NiY<sub>2</sub>RaO<sub>5</sub> (Immm, no. 71)
functional: HSE
computed least direct gap: 4.13 eV

SnAgLa<sub>3</sub>Se<sub>7</sub> (P6<sub>3</sub>, no. 173)
functional: HSE
computed least direct gap: 2.33 eV

Lu<sub>2</sub>O<sub>2</sub>S (lutetium oxysulfide) (P-3m1, no. 164)
functional: r²SCAN
computed least direct gap: 3.60 eV
experiment: optical gap 4.48 eV (at an unstated temperature, by diffuse reflectance, on a powder)

ordered Mg<sub>0.75</sub>Hg<sub>0.25</sub>Se (P-43m, no. 215)
functional: HSE
computed least direct gap: 2.33 eV
computed band gap with spin-orbit coupling: 2.20 eV

Sr<sub>6</sub>YAlB<sub>6</sub>O<sub>18</sub> (R-3, no. 148)
functional: r2SCANh
computed least direct gap: 6.70 eV
density: 4.28 g/cm³
energy above competing phases: -18 meV/atom

BiAg<sub>2</sub>O<sub>3</sub> (Pnn2, no. 34)
functional: HSE
computed least direct gap: 1.58 eV
experiment: optical gap 1.25 eV (roughly, at an unstated temperature, by spectroscopic ellipsometry, on a polycrystal)

Nb<sub>2</sub>CaO<sub>4</sub> (Pbcn, no. 60)
functional: HSE
computed least direct gap: 2.35 eV
computed band gap with spin-orbit coupling: 2.20 eV

Bi3InSe6 (P21/m)
functional: HSE
computed least direct gap: 1.26 eV

LaTlTe<sub>4</sub> (P4/nbm, no. 125)
functional: HSE
computed least direct gap: 1.69 eV

LaScGe2O7 (C2)
functional: HSE
computed least direct gap: 5.77 eV
computed band gap with spin-orbit coupling: 5.77 eV

lanthanum stannate pyrochlore
functional: HSE
computed least direct gap: 4.48 eV
computed band gap with spin-orbit coupling: 4.46 eV
density: 6.80 g/cm³
energy above competing phases: -112 meV/atom
experiment: band gap 4.3 eV (pyrochlore)

Al<sub>2</sub>Mg<sub>2</sub>S<sub>5</sub> (P-3m1, no. 164)
functional: HSE
computed least direct gap: 3.16 eV
density: 2.32 g/cm³
energy above competing phases: 25 meV/atom

cadmium silicon phosphide chalcopyrite
functional: HSE
computed least direct gap: 1.98 eV
experiment: smallest direct gap 2.71 eV (300 K, reflectance spectra)

CdHgTeSe (R3m, no. 160)
functional: HSE
computed least direct gap: 0.40 eV

MoLuO<sub>4</sub> (P2/c, no. 13)
functional: HSE
computed least direct gap: 1.81 eV
computed band gap with spin-orbit coupling: 1.64 eV
density: 7.94 g/cm³
energy above competing phases: 22 meV/atom

CuCaAs (Pnma, no. 62)
functional: HSE
computed least direct gap: 0.59 eV

ilmenite-type sodium bismuthate(V)
functional: r2SCANh
computed least direct gap: 2.69 eV
computed band gap with spin-orbit coupling: 2.61 eV
density: 6.57 g/cm³
energy above competing phases: -12 meV/atom
experiment: band gap 2.6 eV, density 6.5 g/cm³ (given as relative density)

Sr7W4O19 (C2/m)
functional: r2SCANh
computed least direct gap: 4.08 eV
computed band gap with spin-orbit coupling: 4.02 eV
density: 6.95 g/cm³

ordered Mg<sub>0.8</sub>Zn<sub>0.2</sub>O (C2/m, no. 12)
functional: r²SCAN
computed least direct gap: 4.79 eV

MgV3O9 (C2/c)
functional: r2SCAN+U
computed least direct gap: 0.19 eV

Pb2SnO4 (Pbam)
functional: r2SCAN+rVV10
computed least direct gap: 2.70 eV

MnMg<sub>3</sub>Te<sub>4</sub> (P-43m, no. 215)
functional: HSE
computed least direct gap: 3.17 eV
computed band gap with spin-orbit coupling: 2.99 eV

Cd2ZnSe3 (Cmc21)
functional: HSE
computed least direct gap: 1.82 eV
experiment: Cd2ZnSe3 (alloy, P63mc): band gap 1.99 eV (295 K, photoluminescence)

SmCrO3 (Pnma)
functional: r2SCAN+U
remark: 4f levels left out
computed least direct gap: 3.01 eV